When TiTa (Cmmm) (uniaxially strained by -1.6% along [100]) is calculated with revPBE, the DOS(EF) is 1.824 states/eV per atom, the ⟨vF⟩ is 3.500 10⁵ m/s, the strain energy per atom is 0.948 meV atom⁻¹ and the stress along the uniaxial loading direction (positive for tension) is -1.118 GPa.
We ran PET-MAD-S 1.6 (machine-learned potential) on CoNiGeSi (P21) (+2% biaxial strain in the (001) plane, other dimensions held) and found that its strain energy per atom is 9.920 meV atom⁻¹ and its mean in-plane stress σ∥ (positive = tensile) is 6.479 GPa.
When Mn5O8 (C2/m) (uniaxially strained by -3.6% along [010]) is calculated with DFT-PBEsol, the maximum site-projected spin moment is 3.889 μB. In the lab, unstrained Mn5O8 (C2/m) shows an ordered moment of 3.8 μB (for Mn, 9 K, neutron powder diffraction).
We ran DFT-PBEsol on TiNbCu4 (Amm2) (under biaxial strain of -1% in the (001) plane) and found that its density of electronic states g(E) within roughly 0.2 eV on either side of the Fermi level is 0.640 states/eV per atom, its strain energy per atom is 1.820 meV atom⁻¹ and its mean in-plane stress σ∥ (positive = tensile) is -2.053 GPa.